First-principles data

crystal & space group & case & method & remark & result & measured \\
\hline
GaSe & - & 2D sheet & PBEsol & - & E$_{vac}$ − E$_{CBM}$ 3.78 eV & - \\
NbMoS4 & Cm & As substituting for S (site 1 of 4), 1 in 24 & PBE+D3(BJ) & - & density of states within about 0.4 eV of the Fermi energy 0.473 states/eV per atom & - \\
α-Ta2C & P-3m1 & (10-10) surface, 13.4 Å film & PET-OMat-S (machine-learned potential) & - & surface energy per unit area 3.22 J/m^2 & - \\
Hf2ZrTiO8 & I-4 & neutral Hf-on-Ti antisite, 48-atom cell, from the pure elements & PW91 & doubtful: it includes the strain energy of another functional's geometry & formation energy -0.83 eV & - \\
fluorite-type LaH2 & Fm-3m & (110) surface, 9.9 Å film & r²SCAN & - & work function 1.62 eV & - \\
InS & - & 2D sheet & HSE06 & - & E$_{vac}$ − E$_{VBM}$ 6.89 eV & - \\
polar orthorhombic ZrO$_{2}$ & - & (010)-oriented surface, d$_{slab}$ = 15.2 Å & LDA & - & calculated minimum direct band gap 3.366 eV & bulk ZrO2 (monoclinic, P21/c): smallest direct gap 5.3 eV (electron energy loss spectroscopy) \\
hexagonal BaAu$_{5}$ & P6/mmm & Ca$_{Ba}$, 1-in-6 replacement & r²SCAN & doubtful & density of states within about 0.4 eV of the Fermi energy 0.345 states/eV per atom & - \\
inverse Heusler Fe$_{2}$NiSi & - & (110)-oriented surface, d$_{slab}$ = 5.9 Å & PBE & doubtful: it includes the strain energy of another functional's geometry & surface energy per unit area 2.01 J/m^2 & - \\
hexagonal HfN & P6$_{3}$/mmc & (10$\bar{1}$0)-oriented surface, d$_{slab}$ = 8.2 Å & PBEsol & - & work function 3.17 eV & HfN (Fm-3m): work function 3.7 eV \\
ScIrAs & P31m & neutral As vacancy (next to 6 Ir and 3 Sc), 27-atom cell, from the pure elements & PET-MAD-S 1.6 (machine-learned potential) & - & formation energy 0.45 eV & - \\
trigonal BaNa$_{2}$S$_{2}$ & P$\bar{3}$m1 & - & HSE06@PBE & - & calculated VBM–CBM gap 3.95 eV & - \\
PdNi$_{3}$ & - & (110) surface slab, approx. thickness: 8 Å, orientation: {111} (parent cubic basis), substitution: Pt for outermost Pd & PBE & - & work function 5.16 eV & - \\
Ba3ZrSn2O9 & P4/mmm & neutral Li interstitial, 30-atom cell & r²SCAN & - & calculated largest spacing between adjacent energy levels near the Fermi level 2.371 eV; calculated energy gap between occupied and unoccupied states 0.000 eV & - \\
tetragonal BaPtSi$_{3}$ & I4mm & - & r2SCAN+rVV10 & - & density of states within about 0.2 eV of the Fermi energy 0.328 states/eV per atom & - \\
θ-Al$_{2}$O$_{3}$ & C2/m & - & revPBE & doubtful: it includes the strain energy of another functional's geometry & formation enthalpy -2.76 eV atom⁻¹ & Al2O3 (corundum (α), R-3c): formation enthalpy -399.09 kcal/mol (298 K) \\
trigonal GeSi$_{2}$C$_{2}$Sn & P3m1 & - & PBE & without LO-TO splitting & maximum zone-center phonon frequency (no LO-TO splitting) 758 1/cm & - \\
rhombohedral MgGeO$_{3}$ & R32 & neutral Va$_{Ge}$, supercell size: 40 atoms, reference: pure elements & r²SCAN & doubtful: it includes the strain energy of another functional's geometry & formation energy 10.84 eV & - \\
monoclinic YScTa$_{2}$O$_{8}$ & P2 & - & r²SCAN & - & calculated largest spacing between adjacent energy levels near the Fermi level 4.676 eV; calculated energy gap between occupied and unoccupied states 4.676 eV & - \\
rhombohedral TaSiC$_{2}$ & R3m & - & PBE & - & density of states within about 0.2 eV of the Fermi energy 0.377 states/eV per atom; mean Fermi speed 3.772 10⁵ m/s & - \\
rhombohedral Si$_{2}$CGe & R3m & - & PBE+D3 & - & density of states within about 0.2 eV of the Fermi energy 0.099 states/eV per atom & - \\
rhombohedral HgZnSe$_{2}$ & R3m & (11$\bar{2}$0)-oriented surface, d$_{slab}$ = 4.1 Å & LDA & - & calculated minimum direct band gap 1.737 eV & - \\
tetragonal LaSi$_{2}$NbO$_{8}$ & I$\bar{4}$m2 & neutral Va$_{Si}$ (site 1 of 2), supercell size: 36 atoms, reference: pure elements & PBE & doubtful: it includes the strain energy of another functional's geometry & formation energy 10.16 eV & - \\
B3 AlSb & - & - & PBE & doubtful & low-frequency dielectric constant 13.5 & static permittivity 11 (300 K) \\
Zn & - & (0001) surface slab, roughly 7 angstroms thick & MS2 & - & density of states within about 0.2 eV of the Fermi energy 0.190 states/eV per atom & - \\
orthorhombic NaTaO$_{3}$ & Pnma & (001)-oriented surface, d$_{slab}$ = 10.9 Å & r²SCAN & doubtful: it includes the strain energy of another functional's geometry & surface energy per unit area 1.21 J/m^2 & - \\
hexagonal Hf$_{3}$Sb & P6$_{3}$/mmc & Bi$_{Sb}$, 1-in-6 replacement & PBE & - & substitutional energy 0.88 eV & - \\
lonsdaleite Si & - & (11$\bar{2}$0)-oriented surface, film thickness: 15.3 Å, termination: H & PBE & - & E$_{vac}$ − E$_{VBM}$ 4.53 eV & - \\
hexagonal CrSi & P6$_{3}$/mmc & - & PBE & - & cell parameter a 4.149 Å; unit-cell parameter c 4.656 Å; volumetric mass density 3.831 g/cm^3; average nearest-neighbor distance 2.328 Å; smallest interatomic separation 2.328 Å & CrSi (cubic, P213): density 5.43 g/cm³ (theoretical density) \\
tetragonal SiS2 & I-42d & - & PBE & - & formation enthalpy -0.63 eV atom⁻¹ & SiS2 (Ibam): formation enthalpy -250.6 kJ/mol, or -0.8658 eV/atom (298 K) \\
monoclinic Ga$_{3}$AlAs$_{4}$ & Pm & Fe$_{Ga}$ (site 1 of 3), 1-in-12 replacement & PBEsol & doubtful: the moment doesn't fit the electron count, so bands are partly filled on this k-mesh & total spin magnetic moment of the cell 4.798 Bohr magnetons; maximum local spin moment 3.153 Bohr magnetons & - \\
inverse perovskite LiBaF$_{3}$ & - & Co$_{Li}$, 1-in-8 replacement & PBEsol & doubtful & substitutional energy 5.74 eV & - \\